- TiPo in P63/mmc: LDA V/N 22.4 Å3/atom; vs experimental value: volume 22.66 Å³/atom (diffraction)
- SrO2 in Immm: PBEsol V/N 15.0 Å3/atom; vs experimental value: SrO2 (I4/mmm): volume 13.76 Å³/atom (diffraction)
- ZrNb2Mo in P4/mmm: PBEsol V/N 17.9 Å3/atom
- MgIr2In in Fm-3m: PBEsol V/N 15.6 Å3/atom
- Ta6FeAl2 in P-62m: MS-B86bl V/N 16.5 Å3/atom
- ordered Sn0.25Ge0.5Si0.25Te1.25S0.75 in P1: PBEsol V/N 29.9 Å3/atom
- NiRhAl4 in P4/mmm: rSCAN V/N 15.7 Å3/atom
- Al2SiSe in I-42d: SevenNet-l3i5 (machine-learned potential) V/N 24.1 Å3/atom
- LiNbO3-type ZnGeO3: HSE06 V/N 9.5 Å3/atom
- VMoGe4 in Cmme: PET-OMat-S (machine-learned potential) V/N 15.2 Å3/atom
- CaTiF6 in C2/m: r²SCAN V/N 17.5 Å3/atom; vs experimental value: CaTiF6 (R-3m): volume 16.99 Å³/atom (diffraction)
- ScInO in R-3m: PBEsol V/N 17.3 Å3/atom
- HfGeO4 in P-421m: r²SCAN V/N 10.9 Å3/atom; vs experimental value: HfGeO4 (I41/a): volume 10.34 Å³/atom (diffraction)
- Zr6AlO in R-3: BEEF-vdW V/N 19.9 Å3/atom
- Sr2AlGeP in P21/m: PET-OMAD-S (machine-learned potential) V/N 27.7 Å3/atom
- Mo2PtC in P-3m1: PBEsol V/N 12.7 Å3/atom